DFT results

[Tersoff (force field)] wurtzite beryllium oxide (P6_3mc, #186), (11-20) biaxial strain, ε = -0.75%: volume per atom = 7.3 Å3/atom; vs experimental value: unstrained BeO (P63mc): volume = 6.90 Å³/atom (diffraction)
[DFT-LDA] B1 strontium oxide: volume per atom = 16.4 Å3/atom; vs experimental value: volume = 17.01 Å³/atom (diffraction)
[HSE06 hybrid DFT] ordered KCuSe0.75S0.25 (Imm2, #44): volume per atom = 24.0 Å3/atom
[r2SCAN meta-GGA] ScTiP (P4/nmm): volume per atom = 16.6 Å3/atom
[SevenNet-0 (machine-learned potential)] TaPd (P4/nmm, #129), uniaxially strained by +0.8% along [100]: volume per atom = 16.8 Å3/atom
[HSE06 hybrid DFT] ZrIn3 (I4/mmm): volume per atom = 22.3 Å3/atom
[GGA-PBEsol] AlRh (Cmmm, #65): volume per atom = 13.1 Å3/atom
[GGA-PBEsol] NbAu2 (P6/mmm, #191), 12 GPa: volume per atom = 16.0 Å3/atom; vs experimental value: NbAu2 (P6/mmm) at ambient pressure: volume = 16.89 Å³/atom (diffraction)